First-principles data

Nb$_4$Ta$_2$Se$_{15}$ (Cm); SevenNet-l3i5 (machine-learned potential) (remark: without LO-TO splitting); highest optical phonon frequency at Γ 306 cm-1
TaSbSe5 (I4mm); MACE-MPA-0 (machine-learned potential) (remark: without LO-TO splitting); highest optical phonon frequency at Γ 253 cm-1
In3AsSb2 (Imm2), -0.75% uniaxial strain along [100]; PBE (remark: without LO-TO splitting); highest optical phonon frequency at Γ 197 cm-1
CdLiH$_2$ (P4/mmm); MACE-MPA-0 (machine-learned potential) (remark: without LO-TO splitting); highest optical phonon frequency at Γ 1065 cm-1
Mo$_2$Te$_3$S, 2D slab; LDA (remark: without LO-TO splitting); highest optical phonon frequency at Γ 385 cm-1
Ga$_4$TeSe$_2$S (P3m1); PET-MAD-S 1.6+D3(BJ) (machine-learned potential) (remark: without LO-TO splitting); highest optical phonon frequency at Γ 325 cm-1
SnF2 (P41212), -1.6% uniaxial strain along [100]; PET-OMat-S (machine-learned potential) (remark: without LO-TO splitting); highest optical phonon frequency at Γ 408 cm-1
AlInN$_2$ (Cm), +1.6% biaxial strain in the (001) plane, other dimensions held; PBEsol (remark: without LO-TO splitting); highest optical phonon frequency at Γ 727 cm-1
elpasolite LaLiCs$_2$I$_6$; PBE (remark: without LO-TO splitting); highest optical phonon frequency at Γ 165 cm-1
WC-type NbN (P-6m2), +1.5% biaxial strain in the (0001) plane; LDA (remark: without LO-TO splitting); highest optical phonon frequency at Γ 546 cm-1
tausonite (strontium titanium trioxide); LDA (remark: without LO-TO splitting); highest optical phonon frequency at Γ 559 cm-1 [experiment: highest zone-centre phonon = 546 cm⁻¹ (cubic perovskite, earlier experimental reports)]
CoAgCu (Imm2); PET-OMat-S (machine-learned potential) (remark: without LO-TO splitting); highest optical phonon frequency at Γ 220 cm-1
ZrHf$_2$S$_2$Se$_4$, 2D slab, +1.5% uniaxial strain in its plane, at right angles to a shortest lattice vector; r²SCAN (remark: without LO-TO splitting); highest optical phonon frequency at Γ 301 cm-1
ZnLaSbSe (P4/nmm); SevenNet-l3i5 (machine-learned potential) (remark: doubtful: it relaxed to a cell whose proportions differ from the given one's by over 8%; without LO-TO splitting); highest optical phonon frequency at Γ 162 cm-1
yttrium orthotantalate (P$\bar{4}$m2); MACE-MPA-0+D3(BJ) (machine-learned potential) (remark: without LO-TO splitting); highest optical phonon frequency at Γ 672 cm-1 [experiment: YTaO4 (M fergusonite (monoclinic)): highest zone-centre phonon = 825 cm⁻¹ (Raman-active modes only, Raman spectroscopy)]
Ge$_7$S$_2$Se$_5$ (R$\bar{3}$m); MACE-MPA-0 (machine-learned potential) (remark: without LO-TO splitting); highest optical phonon frequency at Γ 217 cm-1
Co$_4$RuSi$_{10}$ (I4/mmm); PET-OMat-S (machine-learned potential) (remark: without LO-TO splitting); highest optical phonon frequency at Γ 374 cm-1
MoWTe$_4$ (P$\bar{6}$m2); PBE+D3(BJ) (remark: without LO-TO splitting); highest optical phonon frequency at Γ 288 cm-1
hexagonal trilithium phosphide, +1% biaxial strain in the (0001) plane; PBE+D3 (remark: without LO-TO splitting); highest optical phonon frequency at Γ 507 cm-1
InScN$_2$ (P4/mmm), -3% uniaxial strain along [110]; PBEsol (remark: without LO-TO splitting); highest optical phonon frequency at Γ 520 cm-1
C15 HfW2 (Fd-3m); PBE (remark: without LO-TO splitting); highest optical phonon frequency at Γ 263 cm-1
CdYKN$_2$ (P$\bar{4}$m2); PET-MAD-S 1.6 (machine-learned potential) (remark: without LO-TO splitting); highest optical phonon frequency at Γ 412 cm-1
CdMgTe$_2$ (R3m), -1% biaxial strain in the (0001) plane; PBEsol (remark: without LO-TO splitting); highest optical phonon frequency at Γ 253 cm-1
Li$_6$O$_2$ClBr (P4/mmm), +3.6% uniaxial strain along [001]; r2SCAN+D4 (remark: doubtful; without LO-TO splitting); highest optical phonon frequency at Γ 739 cm-1